DFT results

Ru2Sb3 (R-3c), on the lattice of Fe2Sb3 / HSE12 / computed E_g 0.00 eV
C24H12B2N4S4 (P-1), P = 2 GPa / HSE06+D3(BJ) / volume 10.8 Å³/atom [experiment: C24H12B2N4S4 (P-1) at ambient pressure: volume 12.65 Å³/atom (173 K, diffraction)]